Calculated properties

When the copper vanadium oxide CuVO4 in #15 is calculated with r²SCAN+U, the density is 3.31 g/cm³ and the energy above competing phases is 119 meV/atom.
We ran r²SCAN+U on Fe2SiO4 in Pnma and found that its magnetic moment is 0.00 μB/atom.
We ran DFT (r2SCAN) on a (011)-oriented surface of magnesium zinc arsenide MgZnAs4 in #22 (remark: may be polar) and found that its surface energy is 0.64 J/m2.
We ran DFT (r2SCAN) on a neutral Y vacancy in YIr3B in Pm-3m and found that its change of the net moment by a vacancy is 0.00 μB.
Experiment gives ScVO4 (I41/amd) an optical gap of 3.49 eV (77 K, lowest band of the luminescence excitation spectrum). We ran hybrid DFT (HSE06) on ScVO4 in C2/c and found that its theoretical least direct gap is 3.52 eV.
We ran DFT (r2SCAN) on Ta36AgSi17C18 in #187 and found that its magnetic moment is 0.00 μB/atom.
When intermetallic Ca3Sc7Pt9 in #160 is calculated with DFT (r2SCAN), the volume is 19.5 Å³/atom.
We ran DFT (r2SCAN) on the lithium hafnium nitride Li2Hf3N4 in #166 and found that its formation energy is -1.58 eV/atom.